First-principles data

CaIrO3 (Cmcm) by r²SCAN → isotropic modulus of rigidity 82.3 GPa, isotropic Young's modulus 214 GPa, isotropic Poisson's ratio 0.301, c11 417 GPa, c12 102 GPa, c13 77.5 GPa
cadmium thiogallate (CdGa2S4) by rev-vdW-DF2 → mean atomic volume 22.6 Å^3/atom; vs expt.: volume 22.37 Å³/atom (diffraction)
rhombohedral GaF3 by revPBE → lattice constant a 5.230 Å, c-axis length 13.354 Å; vs expt.: a = 5, c = 12.97 Å (VF3 type)
Ni4B3 (Pnma) by rVV10 → formation enthalpy -0.21 eV/atom; vs expt.: formation enthalpy -179.1 kJ/mol (orthorhombic, 298 K)
delta-TiH2 (Fm-3m) by r²SCAN → formation enthalpy -0.54 eV/atom; vs expt.: formation enthalpy -144 kJ/mol (cubic, 298 K)
Bi2Fe4O9 (Pbam) by AM05 (remark: in its own antiferromagnetic order) → magnetic moment per atom 0.00 μB per atom
KGaSnSe4 (I222) by B3LYP → calculated band-gap energy 3.10 eV; vs expt.: KGaSnSe4 (β, monoclinic): band gap 1.73 eV (composition K0.996Ga1.038Sn0.963Se4)
PtSe2 (P-3m1), structure from r2SCAN relaxation by an optimally tuned hybrid with spin-orbit coupling → calculated E_g (direct) 1.14 eV
siderite (FeCO3) by r²SCAN+rVV10 → c33 150 GPa, c44 44.0 GPa, c66 56.3 GPa; vs expt.: C33 125 GPa (by Brillouin spectroscopy), C44 41 GPa (by Brillouin spectroscopy), C66 59 GPa (give or take 3, by Brillouin spectroscopy)
LaRu4P12 (Im-3) by revTPSS → lattice constant a 8.043 Å; vs expt.: a = 8.06 Å (powder)
Ba2GdInSe5 (Cmc2_1) by BLYP → lattice constant a 4.400 Å, b lattice parameter 19.732 Å, c-axis length 13.801 Å; vs expt.: a = 4.269, b = 18.79, c = 13.269 Å (153 K, diffraction, on the paper's own axes)
Pd2MnSn (Fm-3m) by SCAN → formation enthalpy -0.52 eV/atom